Crystal, Symmetry, Case, lab value, Theory, Remark, V/N [A^3/atom]
tetragonal ScYP2, P4/mmm, -, -, PBEsol, -, 20.2
C15 Fe2Zr, Fd-3m, -, volume 14.83 Å³/atom (diffraction), r2SCAN, -, 14.9
trigonal MoTiZrN3, P3m1, -, -, PBEsol, -, 10.3
CuAu-ordered GaAlAs2, P-4m2, +1% biaxial strain in the (001) plane, -, LDA, -, 22.5
rutile NbO2, -, -, NbO2 (I41/a): volume 11.68 Å³/atom (diffraction), RPBE, -, 12.2
Ta2NS, Amm2, -2.4% uniaxial strain along [010], -, PET-OMAD-S (machine-learned potential), -, 13.6
Nb3W3Al2, Pmm2, -, -, r2SCAN, -, 16.3
Na3VP2O8, C2/c, -, -, PBE+U, -, 11.8
trigonal ZnHgCdTe3, P3m1, -, -, r2SCAN, -, 32.9
wurtzite SiGe, P63mc, -, -, SCAN, -, 21.3
orthorhombic TiZrSrBaO6, Pmm2, (001) in-plane biaxial strain of +1.5%, -, rigid-ion Morse (force field), doubtful, 13.9
anti-NiAs-type NbN, -, -, volume 10.55 Å³/atom (diffraction), r2SCAN, -, 10.9
trigonal Al3In3N2As4, P3m1, pressure: 0.5 GPa, -, PET-OMat-S (machine-learned potential), -, 21.5
hexagonal MnTe, P63/mmc, (0001) in-plane biaxial strain of +1.2%, unstrained MnTe (Fm-3m): volume 26.73 Å³/atom (diffraction), PBEsol, -, 22.4
orthorhombic PtCo2Mn3Ge6, Cmmm, -, -, PET-OMat-S (machine-learned potential), -, 15.3
WC-type TaAs, -, (0001) in-plane biaxial strain of -1.5%, -, PET-MAD-S 1.6 (machine-learned potential), -, 17.0